{"formula": "In4GaP5", "sg": "Imm2, no. 44", "experimental value": "Ga0.2In0.8P (alloy, F-43m): band gap = 1.54 eV (single crystal, 300 K, direct, absorption)", "xc": "r2SCAN+rVV10", "calculated band gap [eV]": 1.12}
{"formula": "Mg2Sc2Zr", "sg": "I4/mmm, no. 139", "xc": "AM05", "density of states within about 0.2 eV of the Fermi level [states/eV per atom]": 0.937}
{"formula": "SrHfPd2", "sg": "P4/mmm, no. 123", "xc": "DFT (PBEsol)", "remark": "without LO-TO splitting", "highest zone-center phonon [cm⁻¹]": 162}
{"formula": "SrYB2O6", "sg": "R-3, no. 148", "xc": "HISS", "lowest optical phonon at the zone centre (negative if imaginary) [cm⁻¹]": 66.31}
{"formula": "WGe5C6", "sg": "C222", "case": "at 3 GPa", "xc": "r2SCAN meta-GGA", "volume [Å³ per atom]": 12.2}
{"formula": "NaScS2", "sg": "P-3m1, no. 164", "xc": "DFT (PBEsol)", "bulk modulus [GPa]": 55}
{"formula": "Ba2SrIn", "sg": "P4mm", "xc": "vdW-DF3-opt2", "calculated band gap [eV]": 0.00}
{"formula": "Sb3Se2", "sg": "R-3m", "xc": "DFT (PBEsol)", "lattice constant a [Å]": 4.059, "lattice constant c [Å]": 28.30, "density [g/cm³]": 6.455, "mean distance to the nearest neighbour [Å]": 2.870}
{"formula": "CdLa3O", "sg": "Pm-3m, no. 221", "case": "+2% uniaxial strain along [110], other dimensions held", "xc": "HSE12s", "lowest optical phonon at the zone centre (negative if imaginary) [cm⁻¹]": 73.46}
{"formula": "La2S2BrI", "sg": "Pmm2, no. 25", "xc": "HSE06+D3", "lowest optical phonon at the zone centre (negative if imaginary) [cm⁻¹]": 23.18}
{"formula": "CrSbF6", "sg": "R-3", "xc": "PBEsol+U", "largest spin moment on one atom [μB]": 2.851}
{"formula": "Al3B2NP4", "sg": "R3m", "xc": "PET-MAD-S 1.6 (machine-learned potential)", "formation energy [eV per atom]": -0.48}
{"formula": "Mg3Zn3Y4Mn2", "sg": "I4/mmm, no. 139", "xc": "PET-OMat-S (machine-learned potential)", "remark": "doubtful: the cell and its end members may not have kept one structure", "energy of mixing from Mg3Y2Mn and Zn3Y2Mn in the P4/mmm structure [meV/atom]": 29.08}
{"formula": "CsKAg2O4", "sg": "C2, no. 5", "case": "-1% biaxial strain in the (001) plane", "xc": "r2SCAN+D3(BJ)", "volume [Å³ per atom]": 21.8}
{"formula": "MgYPdRh", "sg": "F-43m, no. 216", "case": "on the lattice of MgYPdAg", "xc": "HSE06 hybrid DFT", "calculated band gap [eV]": 0.00}
{"formula": "MgY2Cd", "sg": "P4mm, no. 99", "xc": "DFT (PBEsol)", "lowest optical phonon at the zone centre (negative if imaginary) [cm⁻¹]": 85.25, "resistivity from phonons at 300 K (in the basal plane) [μΩ cm]": 35.40, "resistivity from phonons at 300 K (along c) [μΩ cm]": 58.85, "electron-phonon coupling constant λ": 0.589, "electrons' mean free path at 300 K [nm]": 3.692}
{"formula": "Ca2MgN2", "sg": "C2/m, no. 12", "case": "+1% biaxial strain in the (001) plane, other dimensions held", "xc": "DFT-LDA", "energy relative to the unstrained cell [meV/atom]": 1.921, "mean in-plane stress, positive in tension [GPa]": 1.800}
{"formula": "magnesium metasilicate post-perovskite", "experimental value": "MgSiO3 (Pbca): volume = 10.39 Å³/atom (diffraction)", "xc": "r2SCAN+D3(BJ)-ATM", "volume [Å³ per atom]": 8.1}
{"formula": "Al3GaP2Bi2", "sg": "C2, no. 5", "xc": "HSE06 hybrid DFT", "volume [Å³ per atom]": 25.5}
{"formula": "Al4N3P", "sg": "Pmm2, no. 25", "xc": "r2SCAN meta-GGA", "density of states within about 0.2 eV of the Fermi level [states/eV per atom]": 0.053}
{"formula": "MoSi2-type Cr2Al", "case": "+2% uniaxial strain along [100]", "xc": "HSE06 hybrid DFT", "lowest optical phonon at the zone centre (negative if imaginary) [cm⁻¹]": 241.4}
{"formula": "Ge7S2Se2Te3", "sg": "C2/m", "xc": "PET-OMAD-S (machine-learned potential)", "formation energy [eV per atom]": -0.17}
{"formula": "Y2SSe2", "sg": "Immm", "xc": "DFT (PBEsol)", "lowest optical phonon at the zone centre (negative if imaginary) [cm⁻¹]": 92.16, "mean electronic relative permittivity": 7.394, "mean lattice thermal conductivity at 300 K [W/(m K)]": 7.405, "mean lattice thermal conductivity at 300 K with a single isotope of each element [W/(m K)]": 7.522, "long-wavelength refractive index (mean over directions)": 2.719}
{"formula": "IrWO4", "sg": "I41md, no. 109", "xc": "vdW-DF-C09", "remark": "doubtful: it includes the strain energy of another functional's geometry", "formation energy [eV per atom]": -1.64}